{"formula": "C15 V2Ta", "xc": "PBEsol", "Poisson's ratio (Hill average)": 0.411, "longitudinal speed of sound in a polycrystal [km/s]": 4.974, "transverse speed of sound in a polycrystal [km/s]": 1.932, "elastic Debye temperature [K]": 266.8, "experiment": "Poisson's ratio 0.375 (300 K, resonant ultrasound spectroscopy), Debye temperature 295 K (polycrystal, from elastic constants, resonant ultrasound spectroscopy)"}